V4Tc (I4/m) was studied in r2SCAN meta-GGA, where its B0 equals 222 GPa.

Na2MgI2Br2 (Cmmm) was studied in r2SCAN+rVV10, where its formation energy equals -1.55 eV per atom.

MgNi7Hf4O16 (R-3m) was studied in HSE06 hybrid DFT, where its calculated band gap Eg equals 4.40 eV.

A (001) slab of KLiO (P4/nmm) was studied in r2SCAN meta-GGA, where its semilocal ionization energy equals 1.45 eV and its electron affinity Eea calculated with a semilocal XC functional equals -2.22 eV.

Within HSE06+D3, KMg2BiTe (Pnma) is found to have an average volume per atom of 30.7 Å³ per atom.

Within HSE06 hybrid DFT, LaTaO4 (P2/c) is found to have an average volume per atom of 13.8 Å³ per atom. As measured, LaTaO4 (Cmc21) has a volume of 13.70 Å³/atom (diffraction).

A (10-10) slab of LuGa3 (P63/mmc) was studied in r2SCAN+rVV10, where its surface energy equals 1.27 J/m².

Within HSE06 hybrid DFT, Sr2PbSnTe4 (R-3m) is found to have a calculated band gap Eg of 1.87 eV.

Within r2SCAN meta-GGA, SrIr4Al2Si2 (I4/mmm) is found to have a B0 of 162 GPa.

Ba2Sr2Cu2MgScO5TeSeF (P4/nmm) was studied in HSE06+D3, where its average volume per atom equals 16.5 Å³ per atom.

Within r2SCAN+U, PbNi3O4 (P4/nmm) is found to have a highest magnetic moment on any atom of 1.64 μ_B, a magnetization of 0.00 T and an energy by which FM order is favored over the best competing order of -97 meV per magnetic atom.

Within r2SCAN meta-GGA, La3SnC (Pm-3m) is found to have a ρ_calc of 6.38 g/cm³, a formation energy with respect to competing phases of -25 meV atom⁻¹, an E_coh of 5.15 eV per atom and a DOS at the Fermi level of 0.48 per eV per atom.

Within r2SCAN meta-GGA, MnP-type RuP is found to have an elastic shear modulus of 101 GPa and a modulus of elasticity in tension of 260 GPa.

Within r2SCAN meta-GGA, Cu17Au5Tl2 (I4/mmm) is found to have a calculated band gap Eg of 0.00 eV.

Within r2SCAN+rVV10, Ca4Be3(SeO4)F12 (P1) is found to have an average volume per atom of 11.6 Å³ per atom.

Within r2SCAN meta-GGA, a (010) slab of KAgGa2O4 (Pc) is found to have a surface energy of 0.78 J/m².